{"formula": "cubic pyrochlore Pb2Ta2O7", "xc": "r2SCAN+rVV10", "calculated energy gap [eV]": 1.84}
{"formula": "KMg4Te4I", "sg": "P213", "xc": "r2SCAN+rVV10", "modulus of rigidity (G) [GPa]": 12, "E [GPa]": 31}
{"formula": "Nd2O2Se", "sg": "P-3m1", "case": "no spin", "xc": "r2SCAN", "cell volume per atom [Å³ per atom]": 19.6, "lab value": "Nd2O2Se (P-3m1): volume 19.12 Å³/atom (diffraction)"}
{"formula": "Tl2Cd7Te10", "sg": "C2", "xc": "HSE06", "calculated energy gap [eV]": 0.97}
{"formula": "MoO(AsO4)", "sg": "P4/n", "xc": "r2SCAN+U", "modulus of rigidity (G) [GPa]": 41, "E [GPa]": 97}
{"formula": "SrPt2Si2", "sg": "P4/nmm", "xc": "r2SCAN", "magnetization M [μ_B/atom]": 0.00}
{"formula": "Nb4Rh17Te4", "sg": "Amm2", "xc": "r2SCAN", "bulk elastic modulus [GPa]": 135}
{"formula": "MgRuSi", "sg": "P4/nmm", "xc": "r2SCAN", "formation energy per atom [eV per atom]": -0.51}
{"formula": "MnSnSi2O6 (11-1)", "sg": "C2/c", "xc": "r2SCAN+U", "surface formation energy [J/m2]": 0.71}
{"formula": "LuCuO2", "sg": "P6_3/mmc", "xc": "HSE06", "calculated direct band gap [eV]": 4.13}
{"formula": "Ti12Co14Al33", "sg": "R-3m", "xc": "r2SCAN", "remark": "the magnetic order is undecided", "largest site-resolved magnetic moment [Bohr magnetons]": 0.26, "magnetic polarization J [T]": 0.05, "abs((N_↑ − N_↓)/(N_↑ + N_↓)) at EF [%]": 33}
{"formula": "Ta2ReFeAl2", "sg": "Cmcm", "xc": "r2SCAN", "modulus of rigidity (G) [GPa]": 112, "E [GPa]": 284}
{"formula": "Ca3CdO4", "sg": "P-3m1", "xc": "HSE06", "calculated energy gap [eV]": 2.25}
{"formula": "LaCo3Ni2", "sg": "P6/mmm", "case": "compare: mixture", "xc": "RPBE against the same mixture relaxed again", "RPBE energy relative to the mixture of competing phases [meV atom⁻¹]": 58}
{"formula": "Cs15LiPd8I16Cl32 (110)", "sg": "C2", "xc": "r2SCAN", "surface formation energy [J/m2]": 0.11}
{"formula": "Ta2NiS6", "sg": "Cmc21", "xc": "r2SCAN+rVV10", "magnetization M [μ_B/atom]": 0.00}
{"formula": "Hf3Tl2C2", "sg": "R-3m", "case": "(0001) surface", "xc": "the study of adsorption in HSE06 (starting from r2SCAN's structures)", "hybrid-DFT (HSE06) adsorption energy for *H [eV]": 0.32}
{"formula": "BaUO4", "sg": "Pbcm", "xc": "r2SCANh", "magnetization M [μ_B/atom]": 0.00}
{"formula": "BiRh2Te3 (001)", "sg": "P2_1", "xc": "BEEF-vdW, on RPBE's structures", "BEEF-vdW carbon adsorption energy E_ads [eV]": 4.06, "BEEF-vdW adsorption energy of CH3 [eV]": 0.75, "carbon adsorption energy minus CH3 adsorption energy calculated with the BEEF-vdW functional [eV]": 3.31}
{"formula": "Sr2SnO4", "sg": "Cmce", "xc": "r2SCANh", "calculated energy gap [eV]": 4.60, "lab value": "optical gap 4.6 eV (roughly, at an unstated temperature, by optical absorption)"}
{"formula": "CaNi3ZnC", "sg": "P6/mmm", "xc": "r2SCAN", "calculated density [g cm⁻³]": 6.46, "E_hull (compound itself excluded from the hull) [meV atom⁻¹]": -38, "E_coh [eV per atom]": 4.45, "total density of states (TDOS) at EF [per eV per atom]": 0.27}
{"formula": "Y4As2S3", "sg": "P-3m1", "xc": "HSE06", "calculated direct band gap [eV]": 2.12, "calculated E_gap with SO coupling [eV]": 1.19}
{"formula": "K3BiO3", "sg": "I-43m", "case": "(210) surface", "xc": "r2SCAN", "surface formation energy [J/m2]": 0.29}
{"formula": "Cs2ZnTe2", "sg": "P4_2/mcm", "xc": "PBEsol", "flatness of the equilibrium crystal shape": 1, "crystal elongation from the Wulff construction": 4.26, "formation energy E_f of 5 nm NPs [eV per atom]": -0.825}